First-principles data

crystal & symmetry & system & theory & remark & result & observed \\
\hline
AgCdGaSe3 & Cm & - & PET-OMat-S (machine-learned potential) & without LO-TO splitting & highest phonon wavenumber at q = 0 (without LO–TO splitting) 246 cm-1 & - \\
YN & P6_3/mmc & - & DFT-r2SCAN & - & calculated direct band gap 1.386 eV & YN (Fm-3m): smallest direct gap = 1.45 eV (powder, optical absorption edge) \\
ZnO & F-43m & -1.6% uniaxial strain along [110] & DFT-PBEsol & - & min. optical phonon freq. at Γ (imag. as negative) 383.3 cm-1 & - \\
Ti2Ta3N5 & P-6m2 & - & DFT-PBEsol & - & D(E) averaged from about 0.2 eV below to about 0.2 eV above EF 0.457 states/eV per atom; degree of spin polarisation around EF -4.57 %; highest spin magnetic moment among all atomic sites 0.231 Bohr magnetons & - \\
AlTi2C & R3m & - & DFT-PBEsol & - & D(E) averaged from about 0.2 eV below to about 0.2 eV above EF 0.348 states/eV per atom; average band velocity magnitude at EF 4.128 10⁵ m/s & - \\
ZnMg4SSe4 & R3m & - & DFT-r2SCAN & - & calculated Eg 2.58 eV & - \\
Mg2TaHf & P4/mmm & - & SCAN & - & D(E) averaged from about 0.2 eV below to about 0.2 eV above EF 0.986 states/eV per atom; average band velocity magnitude at EF 3.417 10⁵ m/s & - \\
AlRh2La2Si & P4mm & - & DFT-PBEsol & - & elastic stiffness constant C33 88.48 GPa; elastic stiffness constant C44 23.24 GPa; isotropic Poisson ratio (VRH) 0.277; longitudinal sound velocity vl (polycrystalline) 4.222 km/s; polycrystalline shear wave velocity 2.345 km/s; elastic Debye temperature θD 280.7 K & - \\
AlAuTa2 & Cmm2 & - & rSCAN & - & D(E) averaged from about 0.2 eV below to about 0.2 eV above EF 0.475 states/eV per atom; average band velocity magnitude at EF 4.245 10⁵ m/s & - \\
Zn5Se3STe & Cm & biaxially strained by +1% in the (001) plane & DFT-PBEsol & - & strain-induced change in total energy 1.188 meV/atom; mean biaxial stress (tension positive) 0.831 GPa & - \\
YLuO3 & P2_1/m & - & DD-RSH-CAM+SOC & - & calculated Eg 5.25 eV & - \\
YAgTe2 & P2/m & - & DFT-HSE06 & - & calculated Eg 1.43 eV & - \\